Computed values

TaWSe4 (P-6m2), neutral selenium vacancy (next to 3 W), 24-atom supercell, referenced to the pure elements by rev-vdW-DF2 → formation enthalpy 3.45 eV
magnesium telluride (MgTe), (11-20) film, t ≈ 9 Å, outermost Te atoms replaced with Se by PBE → EA 3.36 eV
Ge2SSe (Cm), (010) surface, 3.8 Å film by RPBE → theoretical min. direct gap 1.527 eV [experiment: bulk Ge2SSe (alloy, Pnma): smallest direct gap = 1.38 eV (polarised absorption and photoreflectance)]
SrMg2CO (P3m1) by PBEsol → cell volume per atom 15.5 A^3/atom
KLaTi2O6 (Cm) by PBE → cell length a 5.606 Å, unit-cell parameter b 5.586 Å, unit cell dimension c 7.860 Å
Fe2W (P63/mmc), Mn substituting for Fe (site 1 of 2), 12.5% Mn by PBEsol (remark: doubtful) → density of states within about 0.4 eV of the Fermi energy 1.173 states/eV per atom, spin polarization near EF 1.76 %, total spin moment ms of the cell 3.865 μ_B, largest atomic spin magnetic moment 0.947 μ_B
open-framework Si (Si24) (Cmcm), neutral Si interstitial, 36-atom cell by SCAN (remark: doubtful) → total spin moment ms of the cell 0.220 μ_B, largest atomic spin magnetic moment 0.040 μ_B
Ag2CuSn (Pmn21) by PET-OMat-S (machine-learned potential) → G_Hill 18.77 GPa, aggregate Young's modulus Y (VRH) 52.29 GPa, VRH Poisson's ratio 0.393, longitudinal wave speed cL in a polycrystal 3.386 km s⁻¹, transverse acoustic velocity vT in polycrystalline form 1.423 km s⁻¹, Debye temperature from elastic constants 183.4 K
CuPt-ordered InGaAs2 by MACE-MPA-0 (machine-learned potential) → cell volume per atom 26.8 A^3/atom
Ta4NbVN6 (P3) by MACE-MPA-0 (machine-learned potential) → cell volume per atom 10.9 A^3/atom
Sb2SeTe2 (R3m), sheet, 3 layers by HSE06 (remark: doubtful) → ionisation energy 4.27 eV
In3Ga2AlP6 (C2) by PBEsol → shortest interatomic distance 2.380 Å